With PBE, we obtain for Sc3Ca2Ge2Si2 (P2_1/c) a volume of 22 Å³/atom.
With HSE06, we obtain for LuLiF4 (I4_1/a) a calculated band gap of 10.0 eV. In experiments on it, the band gap is 11.0 eV (scheelite).
Calculations on Al3Pd2Lu (P6/mmm) with r2SCAN yield a magnetic moment of 0.0 μB/atom.
Calculations on ThLaI6 (I4/m) with r2SCAN+rVV10 yield a calculated least direct gap of 0.30 eV.
Calculations on SnRhTlBr6 (R3) with vdW-DF-cx yield a magnetic moment of 0.0 μB/atom.
With r2SCAN+U, we obtain for CaAg2MnCl6 (P21/m) (remark: the magnetic order is undecided) a magnetic moment of 0.5 μB/atom.
With r2SCAN, we obtain for CrTiF5 (C2/c) a formation energy of -3.2 eV/atom.
With HSE06, we obtain for TlCuThSe3 (Cmcm) a calculated least direct gap of 2.62 eV, a density of 7.26 g/cm³ and an energy above competing phases of -48 meV/atom.
Calculations on ZnTh2TiP2N8 (C2) with r2SCAN yield an electronic permittivity by r2SCAN of 7.92.
Calculations on Mn3LiO6 (P1) with r2SCAN+U yield a density of 4.71 g/cm³ and an energy above competing phases of 20 meV/atom.
Calculations on double perovskite MnNiLa2O6 (P2_1/c) (pH: 7) with a Pourbaix diagram (r2SCAN+U, with tabulated energies of ions and oxides) yield a driving force to decompose in water at pH 7 and 1.23 V of 0.09 eV per atom, a share of its atoms other than O and H that dissolve or leave as gas at pH 7 and 1.23 V of 50 % and a volume of the solids with oxygen that it turns into at pH 7 and 1.23 V, over its own of 0.4.
With r2SCAN, we obtain for Hf2Mo3Os (P63/mmc) a formation energy of -0.3 eV/atom.